{"formula": "1T-TaS2", "sg": "P-3m1", "xc": "optB86b-vdW", "theoretical band gap [eV]": 0.00}
{"formula": "MgZn7O8", "sg": "P3m1, no. 156", "xc": "HSE", "theoretical band gap [eV]": 2.82}
{"formula": "ReCd8Zn7Si16P32", "sg": "C2, no. 5", "xc": "HSE", "theoretical band gap [eV]": 0.85}
{"formula": "scheelite-type RbTcO4", "sg": "I4_1/a, no. 88", "xc": "HSEsol", "theoretical band gap [eV]": 5.14}
{"formula": "CdZnO2", "sg": "I-42d, no. 122", "xc": "HSE", "theoretical band gap [eV]": 1.45}
{"formula": "Mg3HgS4", "sg": "P-43m, no. 215", "case": "start: r²SCAN", "xc": "GW (G0W0@r2SCAN)", "theoretical band gap [eV]": 3.69}
{"formula": "Sr3GeN3", "sg": "R-3, no. 148", "xc": "HSE", "theoretical band gap [eV]": 0.79}
{"formula": "TiMnIr2", "sg": "Fm-3m, no. 225", "xc": "r²SCAN", "theoretical band gap [eV]": 0.00}
{"formula": "Zn2Sn2Sb3As", "sg": "C2, no. 5", "xc": "HSE", "theoretical band gap [eV]": 0.46}
{"formula": "Mg2Si2AsP3", "sg": "C2", "xc": "r2SCAN+rVV10", "theoretical band gap [eV]": 1.50}
{"formula": "AgGaSnSe4", "sg": "I-4, no. 82", "xc": "r2SCAN+rVV10", "theoretical band gap [eV]": 1.29, "observed": "AgGaSnSe4 (tetragonal): band gap = 1.7 eV"}
{"formula": "ZrGe2O6", "sg": "Pbcn", "xc": "r²SCAN", "theoretical band gap [eV]": 3.68}
{"formula": "In7Ga24AlN32", "sg": "P-43m", "xc": "r2SCANh", "theoretical band gap [eV]": 2.22}
{"formula": "DySiO", "sg": "R-3m", "xc": "DD-r2SCANH", "remark": "4f levels left out", "theoretical band gap [eV]": 1.31}
{"formula": "ErAgS2", "sg": "I41md", "xc": "HSE", "remark": "4f levels left out", "theoretical band gap [eV]": 1.90}
{"formula": "RbHgSbSe3", "sg": "P2_1/c, no. 14", "xc": "HSE", "theoretical band gap [eV]": 1.79, "observed": "optical gap = 1.7 eV (roughly, at an unstated temperature, by diffuse reflectance)"}
{"formula": "Pu3Sb4", "sg": "I-43d, no. 220", "xc": "r2SCAN+rVV10", "theoretical band gap [eV]": 0.00}
{"formula": "Ag3PTe4", "sg": "Pmn21", "xc": "G0W0 with spin-orbit coupling", "theoretical band gap [eV]": 0.38}
{"formula": "HgCd2S3", "sg": "Cc, no. 9", "xc": "G0W0 with spin-orbit coupling", "theoretical band gap [eV]": 1.60}
{"formula": "Ca2ZnS3", "sg": "Cc, no. 9", "xc": "HSE", "theoretical band gap [eV]": 3.56}
{"formula": "mullite-type Bi2Al4O9", "xc": "DD-r2SCANH with spin-orbit coupling", "theoretical band gap [eV]": 4.95}
{"formula": "YCu2Sb2", "sg": "P4/nmm, no. 129", "xc": "r²SCAN", "theoretical band gap [eV]": 0.00}
{"formula": "SrCaSi3", "sg": "Cmcm", "xc": "r²SCAN", "theoretical band gap [eV]": 0.00}
{"formula": "Sc5ZrN4", "sg": "C2/m, no. 12", "xc": "r2SCAN+rVV10", "theoretical band gap [eV]": 0.00}